Calculated properties

According to hybrid DFT (HSE06), S-site I (site 3 of 3) in Cd₃S₂Te (space group Fdd2) (1 in 8) has a calculated widest gap near the Fermi level of 1.394 eV and a calculated gap between filled and empty levels of 0.000 eV. At the vdW-DF-cx level, Al₃Ga₃P₂As₄ (space group Pmm2) shows a calculated widest gap near the Fermi level of 1.401 eV and a calculated gap between filled and empty levels of 1.401 eV. At the hybrid DFT (HSE06) level, a neutral Se-on-Ag antisite in YAgSeTe (space group Cmm2) (32-atom cell) shows a calculated widest gap near the Fermi level of 1.301 eV and a calculated gap between filled and empty levels of 0.000 eV. At the r²SCAN0 level, AlIn₅As₃Sb₃ (space group Pm) shows a calculated widest gap near the Fermi level of 1.180 eV and a calculated gap between filled and empty levels of 1.180 eV. According to DFT-PBEsol, Cd₁₇LuS₁₈ (space group R3m) has a calculated widest gap near the Fermi level of 1.192 eV and a calculated gap between filled and empty levels of 0.000 eV. At the r²SCAN0 level, a neutral Te-on-Se antisite (site 2 of 2) in Hg2SeTe (space group R3m) (32-atom cell) (remark: doubtful: the k-mesh, or the interpolation on it, may be too coarse) shows a calculated widest gap near the Fermi level of 0.326 eV and a calculated gap between filled and empty levels of 0.326 eV. According to hybrid DFT (HSE06), Te-site Sb in stannite HgCu₂SiTe₄ (1 in 16) has a calculated widest gap near the Fermi level of 0.551 eV and a calculated gap between filled and empty levels of 0.000 eV. According to r²SCAN+D3(BJ), Pt₂SnHfSe₈ (space group P2/m) has a calculated widest gap near the Fermi level of 0.512 eV and a calculated gap between filled and empty levels of 0.512 eV. As measured, InSr2SbO6 (P21/c) has an optical gap of 4.0 eV (roughly, leaving aside a weak absorption at lower energies, at room temperature, by diffuse reflectance, on a powder). According to DFT (r2SCAN), InSr₂SbO₆ (space group C2/m) has a calculated widest gap near the Fermi level of 2.572 eV and a calculated gap between filled and empty levels of 2.572 eV. At the GW (G0W0@r²SCAN) level, CdAg₄Ge₂S₇ (space group Cc) shows a calculated widest gap near the Fermi level of 1.823 eV and a calculated gap between filled and empty levels of 1.823 eV. According to mBEEF, a neutral vacancy on the Y sublattice (site 2 of 2) in Y₂SrTe₄ (space group P2/m) (28-atom cell) (remark: doubtful: the moment doesn't fit the electron count, so bands are partly filled on this k-mesh) has a calculated widest gap near the Fermi level of 1.464 eV and a calculated gap between filled and empty levels of 0.000 eV. At the PBEsol+D3 level, neutral interstitial H in KCsSeF₆ (space group P312) (27-atom cell) shows a calculated widest gap near the Fermi level of 3.894 eV and a calculated gap between filled and empty levels of 3.894 eV. At the mBEEF level, a neutral Se vacancy (site 4 of 7) in MgCd7SSe7 (space group P3m1) (48-atom cell) shows a calculated widest gap near the Fermi level of 1.591 eV and a calculated gap between filled and empty levels of 1.591 eV. At the hybrid DFT (HSE06) level, Ti substituting for Ge in ZnGeO3 (space group Pnma) (12.5% Ti) shows a calculated widest gap near the Fermi level of 4.320 eV and a calculated gap between filled and empty levels of 4.320 eV. According to DFT-PBEsol, As substituting for S (site 2 of 4) in MgZn3S2Se2 (space group P3m1) (1 in 12) (remark: doubtful: the moment doesn't fit the electron count, so bands are partly filled on this k-mesh) has a calculated widest gap near the Fermi level of 1.163 eV and a calculated gap between filled and empty levels of 0.000 eV. According to HISS, In₃Sc₄YN₈ (space group P2/m) has a calculated widest gap near the Fermi level of 2.728 eV and a calculated gap between filled and empty levels of 2.728 eV. According to DFT-PBEsol, In substituting for Tl (site 1 of 2) in AcYTl2Se4 (space group P2/m) (1 in 8) has a calculated widest gap near the Fermi level of 0.966 eV and a calculated gap between filled and empty levels of 0.966 eV. At the DFT-PBEsol level, a neutral I vacancy (site 2 of 2) in Na2LaTlI6 (space group R3) (30-atom cell) shows a calculated widest gap near the Fermi level of 2.277 eV and a calculated gap between filled and empty levels of 0.358 eV. According to r²SCAN+D3(BJ), a neutral vacancy on the B sublattice in Ga₂BaB₂O₇ (space group Cmcm) (24-atom cell) has a calculated widest gap near the Fermi level of 2.983 eV. According to hybrid DFT (HSE06), a neutral vacancy on the Se sublattice (next to 3 Al) in a sheet of AlInSe₃ (45-atom cell) has a calculated widest gap near the Fermi level of 1.120 eV and a calculated gap between filled and empty levels of 1.120 eV. According to TM, Cl substituting for F in K4H3F (space group Pm-3m) (1 in 4) has a calculated widest gap near the Fermi level of 3.368 eV and a calculated gap between filled and empty levels of 3.368 eV. At the DFT-PBEsol level, Al₃Ga₂InP₆ (space group P3m1) shows a calculated widest gap near the Fermi level of 1.090 eV and a calculated gap between filled and empty levels of 1.090 eV. According to hybrid DFT (HSE06), O-site Se (site 1 of 3) in bismuth orthoborate (BiBO₃) (space group P2₁/c) (1 in 24) has a calculated widest gap near the Fermi level of 4.228 eV and a calculated gap between filled and empty levels of 4.228 eV. At the vdW-DF-cx level, Na-site Ca in GaNaSi (space group P3̄m1) (1 in 18) shows a calculated widest gap near the Fermi level of 0.221 eV and a calculated gap between filled and empty levels of 0.000 eV.